Simulation summary

At the HSE12s level, Cu₂GeS₂Te [Imm2] (-2% uniaxial strain along [010]) shows a calculated band gap of 1.2 eV. According to HISS, AgCuIn₂S₂Te₂ [C2] has a calculated band gap of 1.4 eV. At the DFT (LDA) level, CsMgAgS₂ [Cmme] (+3% biaxial strain in the (010) plane, other dimensions held) (remark: doubtful: the result may owe much to the strain of another method's geometry) shows a calculated band gap of 2.2 eV. At the HSEsol level, CsRbAu2Br2F4 [Cm] shows a calculated band gap of 2.2 eV. At the hybrid DFT (HSE06) level, CaTlSeI [R3m] shows a calculated band gap of 2.8 eV. At the PBEsol+DMFT level, Sn₂TiO₄ [P3̄m1] shows a calculated band gap of 2.6 eV. In the lab, Sn2TiO4 (P42/mbc) shows an optical gap of 1.5 eV (roughly, the onset of the photovoltage, at an unstated temperature, by surface photovoltage spectroscopy, on a powder). According to GW (G0W0 from r2SCAN), Ge₃Se₄O₂ [P1] (+2.4% biaxial strain in the (010) plane) has a calculated band gap of 2.5 eV. According to r2SCAN+SOC, Ru₂Rh [I4/mmm] has a calculated band gap of 0.0 eV. According to DFT (PBEsol), Tl₂HgSiSe₄ [I4̄2m] (+3.6% shear strain between [110] and [001]) has a calculated band gap of 0.6 eV. According to hybrid DFT (HSE06), PtNi₃O₆ [R3] has a calculated band gap of 1.8 eV. At the hybrid DFT (HSE06) level, ordered Sc₀.₅In₀.₅N [Pmmn] (-1% uniaxial strain along [001]) shows a calculated band gap of 3.0 eV. According to DFT (PBEsol), Zr₃CoNi₂Al₃ [P6̄2m] has a calculated band gap of 0.0 eV.